DFT results

Crystal; Symmetry; System; Method; Result; experimental value
fluorite-type SrCl2; Fm-3m; at 1 GPa; PBEsol; "Hill shear modulus 15.69 GPa; Young's modulus E in the Hill approximation 41.94 GPa; stiffness matrix element C11 78.85 GPa; stiffness matrix element C12 24.77 GPa; stiffness matrix element C44 10.72 GPa"; "SrCl2 (Fm-3m) at ambient pressure: C11 = 70.2 GPa (195 K, ultrasonic pulse echo), C12 = 16.4 GPa, C44 = 9.72 GPa (195 K, ultrasonic pulse echo); SrCl2 (fluorite, Fm-3m) at ambient pressure: shear modulus = 16.1 GPa"
YScN2; P-4m2, No. 115; -; PET-OMat-S+D3(BJ) (machine-learned potential); mean atomic volume 16.1 Å3/atom; -